According to DFT (LDA), Mg2AsBr [R3m] has a lowest optical-branch frequency at the BZ center (negative for an imaginary mode) of 45.35 1/cm. According to DFT-PBE, WTiC2 [R-3m, no. 166] has a formation energy from the elements of -0.49 eV atom⁻¹. According to DFT-PBEsol, a two-dimensional structure of Mo2S3Se has an electron affinity (EA) of 4.05 eV. According to optB88-vdW, Sb8Te3Se9 [Pm, no. 6] has a calculated direct gap Eg,dir of 0.593 eV. According to PBE+D3(BJ), Al3PAs2 [P3m1, no. 156] has a cell volume per atom of 21.9 A^3/atom. At the DFT (r2SCAN) level, SnGe [R-3m] (+3% biaxial strain in the (0001) plane) shows a density of states N(E) averaged over approximately EF ± 0.2 eV of 0.153 states/eV per atom, a ⟨vF⟩ of 4.716 10⁵ m/s, a strain energy of 15.23 meV per atom and a ⟨σ∥⟩ (tension positive) of 2.776 GPa. At the DFT (r2SCAN) level, In2NAs [R3m] (-2% uniaxial strain along [0001]) shows an average Poisson strain of 0.612 %. At the DFT-PBE level, ZrTa2Nb2N5 [R3m, no. 160] (remark: doubtful: the k-mesh, or the interpolation on it, may be too coarse) shows a cell parameter a of 3.155 Å and a unit-cell parameter c of 38.39 Å. According to DFT (r2SCAN), Y4IrCuZn2 [R-3m, no. 166] has a theoretical density of 7.217 g/cc, an average nearest-neighbour interatomic distance of 2.993 Å, a cell parameter a of 4.939 Å, a unit-cell parameter c of 24.25 Å and a mean first-shell distance ⟨R⟩ for the Y site of 3.146 Å. At the DFT (r2SCAN) level, Tl3AsSe2S [Cm, no. 8] (uniaxial [001] strain of +1.6%) shows a direction-averaged hole mass mh (harmonic mean) of 0.467 m_0, a strain energy of 0.432 meV per atom and a uniaxial stress (tension positive) of 0.290 GPa. According to DFT (LDA), As4SeS [P3m1] has a cell volume per atom of 20.0 A^3/atom. At the PBE+U level, InCr2SbO6 [R3, no. 146] shows a net magnetic moment μ of 0.60 Bohr magnetons per atom. At the non-SCC DFTB+LJ (tight binding) level, a sheet of MoS2 (+1.2% biaxial strain in its plane) shows a lowest optical-branch frequency at the BZ center (negative for an imaginary mode) of 480.8 1/cm. According to PBE+SOC, a two-dimensional structure of InSbSTe2 (remark: doubtful) has an electron affinity (EA) of 5.11 eV. At the PBE0@PBE level, MgZn2O3 [C2/m, no. 12] (uniaxial [100] strain of +1.6%) shows a calculated band gap Eg of 4.25 eV. In experiments on MgZn2O3 (alloy, P63mc), the band gap is 3.99 eV (film, optical transmission). At the DFT (r2SCAN) level, HfTi2VO8 [Pmmm] (+1.8% shear strain between [010] and [001]) shows a net magnetic moment μ of 0.08 Bohr magnetons per atom.